Computed values

Q: What does r²SCAN give for Ca2Au2Al (C2/c)?
A: The a-axis lattice constant is 10.37 angstrom, the b lattice parameter is 5.848 angstrom, the cell parameter along the c axis is 7.904 angstrom, the D$_{calc}$ is 7.127 g/cm³, the average nearest-neighbor distance ⟨d$_{NN}$⟩ is 2.805 angstrom and the lattice parameter β (conventional cell) is 103.1 degrees.

Task: estimate the r²SCAN result for tetragonal ZnSc$_{2}$Y (P4mm, no. 99).
Answer: a-axis lattice constant 3.407 angstrom and cell parameter along the c axis 8.264 angstrom

Q: What does r²SCAN give for a C substitutional on O (site 2 of 4) in alpha-V$_{2}$Cu$_{3}$O$_{8}$ (1/16 substitution)?
A: The a-axis lattice constant is 5.306 angstrom, the b lattice parameter is 5.321 angstrom, the cell parameter along the c axis is 6.758 angstrom, the average distance from the dopant site to its 3 nearest neighbors is 1.742 angstrom and the relative variation of the volume per atom is 5.975 %.

Task: estimate the r²SCAN result for a Pb substitutional on Ca in rhombohedral Cu$_{3}$CaS$_{3}$ (R$\bar{3}$, no. 148) (1/4 substitution).
Answer: a-axis lattice constant 6.625 angstrom, cell parameter along the c axis 20.13 angstrom, average distance from the dopant site to its 6 nearest neighbors 2.922 angstrom and relative variation of the volume per atom 1.889 %

Task: estimate the r²SCAN result for Co substituting for Ir (next to 2 In and 10 Ir) in Ir8In (I4/mmm) (1 in 24).
Answer: a-axis lattice constant 8.264 angstrom, cell parameter along the c axis 3.884 angstrom, average distance from the dopant site to its 12 nearest neighbors 2.744 angstrom and relative variation of the volume per atom -0.523 %

Task: estimate the r²SCAN result for a Pb substitutional on In (site 1 of 2) in tetragonal In$_{4}$Cu$_{15}$ (P4/mmm, no. 123) (dopant: Pb, 12.5%).
Answer: a-axis lattice constant 3.864 angstrom, cell parameter along the c axis 17.70 angstrom, average distance from the dopant site to its 12 nearest neighbors 2.745 angstrom and relative variation of the volume per atom 0.926 %

Q: What does GGA-PBEsol give for a Cl substitutional on O (site 3 of 4) in tetragonal Mo$_{3}$Gd$_{2}$O$_{12}$ (P$\bar{4}$2$_{1}$m, no. 113) (1/24 substitution)?
A: The a-axis lattice constant is 7.431 angstrom, the cell parameter along the c axis is 10.61 angstrom, the mean distance between the dopant and the closest atom is 2.302 angstrom and the relative variation of the volume per atom is 0.250 %.

Task: estimate the r2SCAN+D3(BJ) result for a Ga substitutional on Pt (site 1 of 2) in monoclinic Pt$_{3}$SnSe$_{8}$ (C2/m, no. 12) (1/6 substitution).
Answer: a-axis lattice constant 22.49 angstrom, b lattice parameter 3.755 angstrom, cell parameter along the c axis 6.516 angstrom, average distance from the dopant site to its 6 nearest neighbors 2.600 angstrom and relative variation of the volume per atom -2.438 %

Q: What does r²SCAN give for a Ti substitutional on Zr in tetragonal ZnPd$_{9}$Zr$_{2}$ (P4/mmm, no. 123) (1/4 substitution)?
A: The a-axis lattice constant is 3.969 angstrom, the cell parameter along the c axis is 11.68 angstrom, the average distance from the dopant site to its 12 nearest neighbors is 2.773 angstrom and the relative variation of the volume per atom is -1.303 %.

Task: estimate the r²SCAN result for monoclinic NbZr$_{3}$Si$_{4}$C$_{8}$ (Pm, no. 6).
Answer: a-axis lattice constant 5.671 angstrom, b lattice parameter 3.247 angstrom and cell parameter along the c axis 11.01 angstrom

Q: What does r²SCAN give for orthorhombic AlPdPt$_{2}$ (Fmmm, no. 69)?
A: The a-axis lattice constant is 7.661 angstrom, the b lattice parameter is 7.689 angstrom and the cell parameter along the c axis is 7.965 angstrom.

Q: What does HSE give for orthorhombic Al$_{2}$GaB$_{2}$N$_{5}$ (Imm2, no. 44)?
A: The a-axis lattice constant is 2.865 angstrom, the b lattice parameter is 14.24 angstrom, the cell parameter along the c axis is 4.199 angstrom, the D$_{calc}$ is 4.176 g/cm³, the average nearest-neighbor distance ⟨d$_{NN}$⟩ is 1.687 angstrom and the shortest interatomic distance is 1.575 angstrom.

When LaAlSi2 (P-3m1) is measured, a = 4.196, c = 11.437 Å (diffraction).
Task: estimate the r²SCAN result for LaAlSi2 (P-3m1).
Answer: a-axis lattice constant 4.171 angstrom, cell parameter along the c axis 11.54 angstrom, D$_{calc}$ 4.242 g/cm³, average nearest-neighbor distance ⟨d$_{NN}$⟩ 2.644 angstrom and shortest interatomic distance 2.411 angstrom

Task: estimate the r²SCAN result for an Al substitutional on S in orthorhombic InS (Pnnm, no. 58) (1/16 substitution).
Answer: a-axis lattice constant 3.956 angstrom, b lattice parameter 11.61 angstrom, cell parameter along the c axis 3.954 angstrom, average distance from the dopant site to its 3 nearest neighbors 2.709 angstrom and relative variation of the volume per atom -8.581 %

Q: What does GGA-PBEsol give for trigonal SnGe$_{5}$Se$_{5}$Te (P3m1, no. 156)?
A: The a-axis lattice constant is 4.005 angstrom and the cell parameter along the c axis is 20.09 angstrom.

Task: estimate the r2SCAN+D3(BJ) result for monoclinic WZrPdSe$_{6}$ (Cm, no. 8).
Answer: a-axis lattice constant 12.36 angstrom, b lattice parameter 3.412 angstrom, cell parameter along the c axis 10.42 angstrom, D$_{calc}$ 7.141 g/cm³, average nearest-neighbor distance ⟨d$_{NN}$⟩ 2.525 angstrom and lattice parameter β (conventional cell) 115.1 degrees